{"compound": "Fe2CoNa2O5", "space_group": "Cc", "method": "r²SCAN", "volume per atom [A^3/atom]": 12.9}
{"compound": "Ba2TlSbO6", "space_group": "C2/m", "method": "DD-r2SCANH with spin-orbit coupling", "computed bandgap [eV]": 2.04}
{"compound": "CoTiO3", "space_group": "R3c", "method": "r²SCAN", "computed Eg (direct) [eV]": 1.31}
{"compound": "ZnCa2H6", "space_group": "Fm-3m", "method": "r²SCAN", "volume per atom [A^3/atom]": 10.0}
{"compound": "β-Fe2O5P", "space_group": "I4_1/amd", "expt.": "volume 11.13 Å³/atom (17 K, diffraction)", "method": "r2SCAN+U", "volume per atom [A^3/atom]": 11.3}
{"compound": "TlOF", "space_group": "P6_3mc", "method": "HSE", "computed Eg (direct) [eV]": 1.46}
{"compound": "NiTa4", "space_group": "I4/m", "method": "GGA-PBE", "density [g cm⁻³]": 15.33, "ΔE vs. competing phases [meV atom⁻¹]": 139, "cohesive energy [eV atom⁻¹]": 7.47, "total DOS at the Fermi energy [per eV per atom]": 1.13}
{"compound": "Dy4Li6S9", "space_group": "P3m1", "method": "r²SCAN", "volume per atom [A^3/atom]": 19.9}
{"compound": "GaSbO4", "space_group": "I41md", "method": "HSE", "computed bandgap [eV]": 2.84}
{"compound": "LuCo4In", "space_group": "F-43m", "expt.": "saturation moment per atom 0.5717 μB (single crystal, 5 K, SQUID magnetometry)", "method": "r²SCAN", "magnetization M [μB per atom]": 1.07}
{"compound": "AlLuO3", "space_group": "P6_3/mmc", "method": "GGA-PBE", "magnetization M [μB per atom]": 0.00}
{"compound": "LiBPO4F", "space_group": "P21", "method": "r²SCAN", "density [g cm⁻³]": 2.39, "ΔE vs. competing phases [meV atom⁻¹]": 25, "cohesive energy [eV atom⁻¹]": 5.52}
{"compound": "Zr3AlO", "space_group": "Pm-3m", "method": "GGA-PBEsol", "volume per atom [A^3/atom]": 17.0}
{"compound": "Rb2NiVCl6", "space_group": "Fm-3m", "method": "GGA-PBE", "E_form [eV atom⁻¹]": -1.34}
{"compound": "Cs2SnTe3", "space_group": "C2/m", "method": "HSE", "computed bandgap [eV]": 1.69}
{"compound": "P2S9", "space_group": "P1", "method": "r2SCAN+D4", "density [g cm⁻³]": 2.08, "ΔE vs. competing phases [meV atom⁻¹]": 91}